formula, symmetry, lab value, theory, result
cubic cesium trichlorostannate, -, "band gap 2.83 eV (cubic perovskite, powder, 300 K, UV-visible diffuse reflectance)", r2SCAN, calculated bandgap energy 0.99 eV
chromium antimonate, "I4_1md, no. 109", -, r²SCAN+U, calculated density 6.08 g/cc; signed distance to the hull of all other phases (positive above) -120 meV per atom
BeNiI, "P4/nmm, no. 129", -, r²SCAN+rVV10, calculated density 5.10 g/cc; cohesion energy 3.22 eV atom⁻¹; DOS at E_F 0.54 per eV per atom
SrSnN2, I-42d, -, PBE0, net magnetic moment μ 0.00 μB/atom
Zr3Rh3Sn2Si, "P-62m, no. 189", -, PBE, heat of formation -0.74 eV atom⁻¹
KPtTlH6, F-43m, -, evGW0 from PBE, lowest direct quasiparticle bandgap at the evGW₀ level 4.58 eV
AgTiF6, "P-1, no. 2", -, r²SCAN+U, calculated density 4.03 g/cc; signed distance to the hull of all other phases (positive above) -6 meV per atom
Cs4Sn3I2Br10, Cm, -, r²SCAN+rVV10, net magnetic moment μ 0.00 μB/atom